Simulation summary

Formula  Symmetry  System  experimental value  Functional  Calculated bandgap [eV]
HgTe(1 1 0)  F-43m  9.2-Å-thick slab  bulk HgTe (F-43m): band gap 0.0 eV (300 K)  HSE  1.3
LiZnPSe4  I-4  -  -  HSEsol  2.5
Pb<sub>4</sub>Hf<sub>2</sub>Sb<sub>2</sub>O<sub>13</sub>  Imm2  -  -  mBJ  2.4
HfZrCl<sub>8</sub>  P2  -  -  HSEsol  4.9
Na<sub>5</sub>SrCaP<sub>3</sub>(1 0 0)  I-4m2  5.0-Å-thick slab  -  GGA-PBE  0.7
TiNiAl<sub>2</sub>(1 0 0)  I4/mmm  4.3-Å-thick slab  -  DFT-LDA  0.0
LaLuO3  P3m1  (11-20) surface, 5.6 Å film  bulk LaLuO3 (perovskite, Pnma): optical gap 5.6 eV  PBE0@PBE  4.9
Cd<sub>4</sub>Te<sub>3</sub>Se  P-43m  -  -  BLYP+D3(BJ)+SOC  0.3
GeSc<sub>2</sub>Se<sub>2</sub>Te<sub>2</sub>  Imm2  -  -  GGA-PBEsol  0.2
alpha-SnO  P4/nmm  2D slab, 2 ML  SnO (P4/nmm): optical gap 4.2 eV (nanostructure, 1 layer, electron energy-loss onset)  PBE+D3(BJ)  1.0
ScBiSb<sub>2</sub>Te<sub>6</sub>  Cm  2D slab, 2 ML  -  HSE  0.8
In<sub>3</sub>GaAs<sub>2</sub>Sb<sub>2</sub>(0 1 0)  Cm  6.6-Å-thick slab  -  GGA-PBEsol  0.2
Fe<sub>2</sub>CoNi<sub>2</sub>(1 1 0)  I4/mmm  5.2-Å-thick slab  -  GGA-PBEsol  0.0
Ta<sub>2</sub>O<sub>5</sub>(0 1 0)  Pmmn  6.5-Å-thick slab  Ta2O5 (phase not stated): band gap 4.0 eV (n-type)  HSE06@PBE  3.8
InBN<sub>2</sub>  Cm  -  -  GW (G0W0 from PBE)  1.5
Hf<sub>3</sub>SSe<sub>5</sub>  Cm  -  -  rev-vdW-DF2  0.5
HfTi<sub>2</sub>Ta<sub>3</sub>N<sub>6</sub>  Pmm2  -  -  GGA-PBE  0.0
GeSi<sub>2</sub>(0 0 1)  C2/m  film thickness: 22.5 Å, termination: H  -  DFT-LDA  0.5
L12 Pt<sub>3</sub>Mn(1 1 1)  Pm-3m  11.3-Å-thick slab  -  GGA-PBE  0.0
rhombohedral Bi<sub>2</sub>Se<sub>3</sub>  -  -  band gap 0.3 eV (298 K)  GLLB-SC  0.6
Al<sub>4</sub>PAs<sub>2</sub>Sb(11-20)  R3m  6.1-Å-thick slab  -  r²SCAN  0.2
Ru2PtCoAl2  P4mm  (110) surface, 6.2 Å film  -  r²SCAN  0.0
PbSnO<sub>2</sub>  P2<sub>1</sub>/m  -  -  HSE06@PBE  1.2
Y<sub>2</sub>GeSiO<sub>7</sub>  Cm  -  -  GW (G0W0 from PBE)  6.5
In<sub>5</sub>P<sub>3</sub>Sb<sub>2</sub>(1 0 0)  Imm2  4.3-Å-thick slab  -  GGA-PBEsol  1.5
Al<sub>2</sub>InGaO<sub>6</sub>(10-10)  P-3m1  5.4-Å-thick slab  -  HSE06@PBE  3.4
NaHS  -  (100)-oriented slab, about 11 Å thick, orientation given in the ordered crystal's axes, with lithium in place of the outermost sodium  -  HSE06@PBE  4.2
NbVC  P21/m  -  -  optB88-vdW  0.0
InGaS<sub>2</sub>  R3m  -  -  PBEsol+D3(BJ)+SOC  0.8
ScGa<sub>2</sub>AlN<sub>4</sub>  P3m1  -  -  HSE  3.8
TiO<sub>2</sub>(10-11)  P3<sub>2</sub>21  7.8-Å-thick slab  bulk TiO2 (anatase, I41/amd): band gap 3.2 eV  HSE  5.1
MoTe2  -  sheet  -  GGA-PBEsol  1.2